| Crystal | Symmetry | Method | Result | experimental value |
|---|---|---|---|---|
| CrVO4-type AlPO4 | - | DFT-r2SCAN | me* (DOS) 0.45 m_0; CB effective density of states at room temperature 7.7e+18 per cm³; CB1–CB2 separation 2.64 eV; hole effective mass mp* 2.1 m_0; DOS effective mass m*_DOS (holes) 2.9 m_0; effective density of states for holes at room temperature 1.2e+20 per cm³ | - |
| Pd5Sb | C2/m | DFT-r2SCAN | maximum ρλ over the transport axes 16.1 ×10⁻¹⁶ Ω m² | - |
| Y3TaO7 | P1 | DFT-r2SCAN | hole effective mass at 16° from the b axis 1.8 m_0; effective mass of holes at 16° to the bc-plane normal 6.1 m_0 | - |
| Sr2CoGe2O7 | P-421m | r2SCAN+U | cell volume per atom 14.9 Å³/atom | volume = 14.81 Å³/atom (diffraction) |